Calculated properties

DFT-HSE06 gives monoclinic Cl6CsTa (#12) a calculated energy gap of 4.10 eV.
HSE06+D3(BJ) predicts that trigonal PPb (#164) has a calculated energy gap of 0.00 eV.
DFT (LDA) gives CS14 (R-3m) (at 0.5 GPa) a calculated energy gap of 1.76 eV.
DFT-r2SCAN predicts that rhombohedral HgInPS (#160) (with the lattice vectors of HgInPSe) has a calculated energy gap of 0.24 eV.
HSE12s predicts that orthorhombic MoOs3 (#59) ((100) in-plane biaxial strain of -0.75%) has a calculated energy gap of 0.00 eV.
M08-HX predicts that orthorhombic N2OSi2 (#36) (shear strain of +2.4% between the [100] and [001] directions) has a calculated energy gap of 8.26 eV.
DFT-HSE06 gives monoclinic AsBrCl2Zn3 (#6) a calculated energy gap of 2.15 eV.
DFT-HSE06 predicts that Cu2SrSnSe4 (I-42m) (at 2 GPa) has a calculated energy gap of 0.82 eV.
DFT-HSE06 predicts that triclinic Au2BaS3SeSi (#1) (with the lattice vectors of BaAg2SiS3Se) has a calculated energy gap of 1.05 eV.
r2SCAN+rVV10 predicts that brownmillerite Fe2O5Sr2 (#57) has a calculated energy gap of 0.00 eV. In experiments on Fe2O5Sr2 (Ima2), the band gap is 2.0 eV (film, optical transmission edge).
DFT-HSE06 gives orthorhombic MnO8PbSb2 (#65) a calculated energy gap of 0.00 eV.
DFT (LDA) predicts that monoclinic Ge6Se5Te (#12) (+1% [010] uniaxial strain) has a calculated energy gap of 0.00 eV.